First-principles data

When L12 Mn3Ir is calculated with MS2, the spin moment of Mn is 3.00 μB. In the lab, it shows an ordered moment of 2.6 μB (L12 (AuCu3 type), for Mn).
We ran revPBE on As2 Mn2 Sr1 (space group P-3m1) and found that its spin moment of Mn is 3.71 μB. As measured, it has an ordered moment of 3.6 μB (trigonal CaAl2Si2-type, for Mn, neutron diffraction).